Computed values

MgBeSn₂As₄ (No. 82) by GGA-PBEsol => Debye temperature (elastic) 281.6 K
Ti₃AlC (No. 63), neutral Alᵢ, 30-atom cell by HSE => near-Fermi-level density of states (DOS, window half-width ≈ 0.4 eV) 0.441 states/eV per atom
CaPdBN(100) slab (No. 129), 9.3 Å film by HSE => EA 2.83 eV
Al₄PAs₃ (No. 160), neutral Va_Al (site 1 of 4), 32-atom cell by rSCAN => largest on-site spin moment 0.146 Bohr magnetons
Sc₂Al₃Ge₂(100) slab (No. 12), 4.8 Å film by GGA-PBEsol => near-Fermi-level density of states (DOS, window half-width ≈ 0.2 eV) 0.580 states/eV per atom
La₂Zr₂O₅Te₂(101) slab (No. 139), 4.1 Å film by r²SCAN => valence band maximum below the vacuum level 4.25 eV
Sn₂Si₂Ge₃ (No. 8), P_Si (site 2 of 4), 1 in 12 by HSE => calculated HOMO-LUMO energy gap ΔEHL 0.000 eV
Al₂SiSe(110) slab (No. 122), 10.1 Å film by HSE => valence band maximum below the vacuum level 5.50 eV
In₄Ga₂As₅Sb (No. 3), neutral Va_Ga, 24-atom cell, from the pure elements by PET-MAD-S 1.6 (machine-learned potential) => defect formation enthalpy ΔHf 3.46 eV
Mg3Ga2O6 (R3m) by r²SCAN => cell parameter a 3.215 angstrom, c lattice constant 40.66 angstrom
UBiTe(100) slab (No. 129), 8.7 Å film by GGA-PBEsol => E_vac − EF 4.01 eV
Sr₆MgAg (No. 139) by SOGGA => near-Fermi-level density of states (DOS, window half-width ≈ 0.2 eV) 1.081 states/eV per atom
V₃Ru₄Ni (No. 139) by SevenNet-l3i5 (machine-learned potential) => compression modulus 240 GPa
n = 2 Ruddlesden–Popper Sr₃Ti₂O₇, Bi_Ti, 1 in 8 by r²SCAN => cell parameter a 3.940 angstrom, c lattice constant 20.65 angstrom, doped-site bond distance d_avg, averaged over the 6 nearest neighbours 2.150 angstrom, change in cell volume per atom 3.482 %
In₄BiTe₂ (No. 141), Sn_Bi, 1 in 4 by HSE (remark: doubtful: it includes the strain energy of another functional's geometry) => ΔE_sub 0.13 eV
ZrGe2 (P21/m) by HSE => V/N 18.0 A^3/atom [measured: ZrGe2 (Cmcm): volume 17.78 Å³/atom (diffraction)]